First-principles data

tetragonal Cd7S5Se2 [I-4m2, #119] by DFT (PBEsol) → formation energy -0.60 eV/atom
tetragonal WSi2 [I4/mmm, #139] by r2SCAN meta-GGA → density 9.893 g/cm³, mean distance to the nearest neighbour 2.591 Å, lattice constant a 3.213 Å, lattice constant c 7.805 Å, shortest distance from W to another atom 2.612 Å [experimental value: density 9.86 g/cm³, a = 3.22, c = 7.87 Å (body-centered tetragonal, X-ray diffraction)]
vacancy-ordered double perovskite PtK2Br6, external pressure of 2 GPa by DFT (PBEsol) → electron effective mass 0.36 m_e
SrSnO2 [P4mm] by PBE+D3(BJ) → volume 16.8 Å³/atom
trigonal Ga2NP [P3m1, #156], +1.2% [0001] uniaxial strain by r2SCAN meta-GGA → volume 15.7 Å³/atom
trigonal Sn3Ag2Au3Pd4 [P-3m1, #164], (11-20) plane strained biaxially by +2.4% by r2SCAN meta-GGA → lattice constant a 4.681 Å, lattice constant c 11.69 Å, density 12.21 g/cm³, mean distance to the nearest neighbour 2.764 Å, shortest distance from Ag to its first shell of neighbours 2.795 Å, longest distance from Ag to its first shell of neighbours 3.342 Å
tetragonal WLi4O4 [I4/m, #87] by PET-OMAD-S (machine-learned potential) → volume 10.0 Å³/atom
rhombohedral CuNi2Co [R3m, #160] by PBE+D2 → density of states within about 0.2 eV of the Fermi level 1.000 states/eV per atom, mean Fermi velocity 3.065 10⁵ m/s, spin polarisation near the Fermi level -64.97 %, largest spin moment on one atom 1.728 μB
2H-SiGe by DFT (PBE) → lowest optical phonon at the zone centre (negative if imaginary) 67.61 cm⁻¹
TiMoS3 [P21/m], -1.5% biaxial strain in the (001) plane by r2SCAN meta-GGA → volume 16.6 Å³/atom
CaF2-type NiSi2, -1.6% [001] uniaxial strain by DFT-LDA (remark: without LO-TO splitting) → highest zone-center phonon 353 cm-1
tetragonal Ni3Co3FeMn [P4mm, #99], +2.25% biaxial (001) strain at constant perpendicular cell length by SevenNet-l3i5 (machine-learned potential) → energy relative to the unstrained cell 8.813 meV/atom, mean in-plane stress, positive in tension 5.435 GPa
face-centered cubic Au by RPBE → elastic constant C44 32.51 GPa, Poisson's ratio (Hill average) 0.422, longitudinal speed of sound in a polycrystal 2.902 km/s, transverse speed of sound in a polycrystal 1.067 km/s, elastic Debye temperature 135.7 K [experimental value: C44 42 GPa (cubic, single crystal, 296.5 K), Poisson's ratio 0.42 (hard drawn), longitudinal speed of sound 3.24 km/s (approximate), transverse speed of sound 1200 m/s (293 K, hard-drawn), Debye temperature 165 K (compiled low-temperature limit)]
orthorhombic Hf2SrCaO6 [Amm2, #38] by DFT (PBE) → electron effective mass 0.78 m_e
AlNb4C3 MAX phase by PET-OMAD-S (machine-learned potential) → volume 12.7 Å³/atom
Na3Cl2Br [P-6m2] by MACE-MPA-0 (machine-learned potential) (remark: without LO-TO splitting) → highest zone-center phonon 252 cm-1
tetragonal GaBP2 [P-4m2, #115] by GW (G0W0 from PBE) → calculated smallest direct gap 1.521 eV
rhombohedral BiKO2 [R-3m, #166] by r2SCAN meta-GGA → electron effective mass 0.37 m_e
hexagonal GeS [P6_3mc, #186] by DFT-LDA (remark: doubtful: it includes the strain energy of another functional's geometry) → energy relative to the Pnma structure 205.8 meV/atom
Ni3HgO4 [Pm-3n] by r2SCAN meta-GGA → formation energy -0.72 eV/atom
hexagonal WNbS2Se2 [P-6m2, #187], (0001) plane strained biaxially by +1% by GFN1-xTB (tight binding) → density of states within about 0.2 eV of the Fermi level 0.807 states/eV per atom, energy relative to the unstrained cell 1.327 meV/atom, mean in-plane stress, positive in tension 1.316 GPa
trigonal Ti3Sr2BaO9 [P-3m1, #164] by SevenNet-l3i5 (machine-learned potential) → volume 12.6 Å³/atom
tetragonal HfTiPb2O6 [P4/mmm, #123] by HSE03 → calculated smallest direct gap 2.609 eV
Sn2TiS3Se3, free-standing 2D crystal, uniaxially strained by +1% along a shortest lattice vector, transverse dimensions unchanged by SCAN (remark: doubtful) → ionization potential 6.43 eV